Calculations on the (010) face of IrSbTe in Pca21 (12.8 Å thick layer) with PBEsol yield a ⟨dNN⟩ of 2.595 Å, a distance between the top and bottom atomic planes of the slab of 11.20 Å and a minimum atomic pair distance r_min of 2.542 Å.

Calculations on the (010) face of Al2CuCo in Pmc21 (5.1 Å thick layer) with vdW-DF-C09 yield a density of states within about 0.2 eV of the Fermi energy of 0.753 states/eV per atom.

Calculations on the (101) face of Ni2B in I4/mcm (6.4 Å thick layer) with PBE yield an E_vac − EF of 4.87 eV.

Calculations on a tin atom occupying an aluminum lattice site (SnAl) (site 1 of 7) in Os4Al13 in C2/m (3.85% Sn doping) with PBE yield a unit-cell edge length a of 17.83 Å, a b-axis lattice constant of 4.260 Å, a lattice parameter c of 7.828 Å, an average distance from the dopant site to its 10 nearest neighbors of 2.929 Å and a lattice volume change on a per-atom basis of 1.324 %.

With r²SCAN, we obtain for Cl substituting for S (site 2 of 2) in Cd5S2SeTe2 in Cm (1 in 6) a unit-cell edge length a of 7.670 Å, a b-axis lattice constant of 4.429 Å, a lattice parameter c of 18.13 Å, an average distance from the dopant site to its 4 nearest neighbors of 2.858 Å and a lattice volume change on a per-atom basis of 2.196 %.

With PBEsol, we obtain for a film, in (110) orientation, of InAgYNa (~8 Å thick) an E_vac − EF of 3.43 eV.

When undoped Ga2O3 (α, corundum, R-3c) is measured, the band gap is 5.1 eV. Calculations on an arsenic atom occupying an oxygen lattice site (AsO) in corundum-type Ga2O3 (8.33% As doping) with r²SCAN yield a calculated largest gap near EF of 0.605 eV and a calculated HOMO-LUMO gap of 0.598 eV.

Experiment gives GaSe (monolayer, P-6m2) a band gap of 3.5 eV (monolayer, film, scanning tunnelling spectroscopy). With HSE06@PBE, we obtain for a two-dimensional crystal of epsilon-GaSe (thickness of 2 layers) a calculated energy gap of 2.20 eV.